Task: estimate the DFT-LDA result for ZrW2O8 (P-3m1).
Answer: calculated band gap 3.44 eV
Experiment gives ZrW2O8 (P213) an optical gap of 4.0 eV (at an unstated temperature).

Task: estimate the HSE result for MgVN2 (P63/mmc) (remark: doubtful).
Answer: calculated band gap 0.42 eV

Q: What does TPSS give for In4CO4 (Cmc21)?
A: The calculated band gap is 1.13 eV.

Q: What does r²SCAN give for Mo₂TiSiN₂ (P4mm)?
A: The calculated band gap is 0.00 eV.